Calculated properties

monoclinic HfTiO4 (hafnium titanate) [#13], (001)-oriented surface, 7.7 Å film
functional: PBE
γ_surf: 1.1 J m-2

trigonal NbSiC2 [#156], Ga incorporated on the Si sublattice (Ga_Si) (site 1 of 3), 1 in 9
functional: PBE
electronic DOS in a window of about ±0.4 eV centered on the Fermi energy: 0.360 states/eV per atom

zinc-blende gallium bismuthide [#216]
functional: PBE
average volume per atom: 34 Å³ per atom

cubic Cs2PtCl6 (cesium hexachloroplatinate) [#225]
functional: r²SCAN
remark: doubtful: it includes the strain energy of another functional's geometry
heat of formation: -1.5 eV/atom

B20 manganese monogermanide
functional: PBEsol
a: 4.683 Å
density ρ: 8.248 g/cm³
average nearest-neighbour interatomic distance: 2.387 Å
shortest interatomic distance d_min: 2.387 Å
measured: a = 4.769 Å (B20 cubic, 10 K, neutron powder diffraction)

W2SSe3 [C2/m], sheet, 2 layers
functional: LDA
CBM depth below vacuum: 3.8 eV

CoCuSn2 [P-3m1]
functional: PBEsol
electronic DOS in a window of about ±0.2 eV centered on the Fermi energy: 0.636 states/eV per atom
average band velocity magnitude at EF: 5.456 10⁵ m/s

trigonal ThRhAl [#157]
functional: r²SCAN+SOC
electronic DOS in a window of about ±0.4 eV centered on the Fermi energy: 0.603 states/eV per atom